When Si7 Sn1 (space group P4̄m2) is calculated with PET-OMat-S (machine-learned potential), the G_VRH is 49.58 GPa, the VRH-averaged elastic modulus E is 122.5 GPa, the C11 is 149.8 GPa, the C12 is 27.98 GPa, the C13 is 52.30 GPa and the C33 is 128.1 GPa.
We ran PET-OMat-S (machine-learned potential) on N2 Nb1 Zr1 (space group P4/mmm) (+2% strain along the [001] axis, no transverse cell relaxation) and found that its elastic strain energy is 7.233 meV per atom and its uniaxial stress (tension positive) is 9.516 GPa.
We ran DFT (PBE) on β-SrBr₂ and found that its wavenumber of the lowest-lying optical phonon at the Brillouin zone centre (negative if imaginary) is 95.10 cm^-1, its average ε_∞ is 3.274, its mean long-wavelength refractive index is 1.810 and its birefringence Δn (n_e − n_o) is 0.000.
We ran DFT (PBEsol) on Hf1 O8 Ti2 Zr1 (space group C222) (uniaxially strained by +1.6% along [001]) and found that its electron effective mass m* is 0.74 m0.
We ran PET-OMat-S+D3(BJ) (machine-learned potential) on Cd1 Hg1 Te2 (space group P3m1) and found that its K_0 is 40 GPa.
When Al1 As2 Ga1 (space group P4̄m2) is calculated with DFT (PBEsol) (remark: doubtful), the static k value is 14.
We ran DFT (r2SCAN) on spinel Mg₂GeO₄ and found that its volume per atom is 10 Å³/atom. In the lab, it shows a volume of 10.01 Å³/atom (diffraction).
We ran optB88-vdW on Mo3 Re1 S5 Se3 (space group P3m1) (uniaxially strained by +1.2% along [112̄0]) and found that its DOS within ~0.4 eV of E_F is 0.306 states/eV per atom.